First-principles data

GGA-PBEsol run on Al₄Ca₂Se₃S₅ (space group P1) finished: computed bandgap = 3.2 eV
DFT-LDA run on Mg4LaAl3 (space group P4/mmm) finished: enthalpy of formation = -0.1 eV atom⁻¹
r2SCAN meta-GGA run on BaLi₄P₂ (space group R-3m) finished: mean atomic volume = 19 Å3/atom
r²SCAN+D4+SOC run on φ-In₂Ag (space group I4/mcm), biaxial ε_∥ = -4.5%, (110) plane (remark: doubtful) finished: strain energy = 17.96 meV/atom
optB88-vdW run on Hf₃TeSe (space group Cmcm) (remark: doubtful: it includes the strain energy of another functional's geometry) finished: enthalpy of formation = -0.8 eV atom⁻¹
GGA-PBEsol run on TiSc₂CaO₆ (space group R3) finished: bulk modulus B = 168 GPa
HSE06 hybrid DFT run on MgNaSb (space group P4/nmm) finished: computed bandgap = 1.6 eV
DD-RSH-CAM run on rubidium iodate (RbIO₃) (space group R3m) finished: computed minimum direct band gap = 5.709 eV; vs experimental value: optical gap = 4.0 eV (at an unstated temperature)
HSE06 hybrid DFT run on L12 Pt₃Ti (space group Pm-3m), at 8 GPa finished: mean atomic volume = 15 Å3/atom; vs experimental value: Pt3Ti (Pm-3m) at ambient pressure: volume = 14.80 Å³/atom (diffraction)
r2SCAN meta-GGA run on zinc metagermanate (ZnGeO₃) (space group R-3), keeping the ZnSnO₃ lattice finished: lowest optical phonon frequency at Γ (imaginary shown as negative) = 56.04 cm^-1, ⟨ε_∞⟩ = 4.513, orientationally averaged refractive index in the long-wavelength limit = 2.124
GGA-PBEsol run on Ti₄C₃ (space group R3m) finished: crystal density = 4.778 g cm⁻³, average nearest-neighbour interatomic distance = 2.082 Å, a = 3.061 Å, unit cell dimension c = 29.22 Å, mean radius of the first coordination shell around the titanium site = 2.131 Å
TASK run on RuLaBa₂O₆ (space group R-3) (remark: not the ground state) finished: maximum spin magnetic moment on a single atom = 2.175 μB; vs experimental value: RuLaBa2O6 (P-1): ordered moment = 1.96 μB (powder, for Ru, neutron diffraction)
PET-MAD-S 1.6+D3(BJ) (machine-learned potential) run on BiInCl₆ (space group P312) finished: Hill shear modulus = 4.86 GPa, E_Hill = 12.81 GPa, C11 = 30.39 GPa, C12 = 15.30 GPa, C13 = 1.74 GPa, C33 = 16.99 GPa
HSE06 hybrid DFT run on ilmenite-type zinc tin trioxide (space group R-3) finished: computed bandgap = 3.4 eV; vs experimental value: band gap = 3.7 eV (powder, optical absorption)
WC run on Nb3TaMo4 (space group P4/mmm) finished: mean atomic volume = 16 Å3/atom
r²SCAN+rVV10 run on L12 GaFe₃, applied [001]–[110] shear of +1.5% finished: computed bandgap = 0.0 eV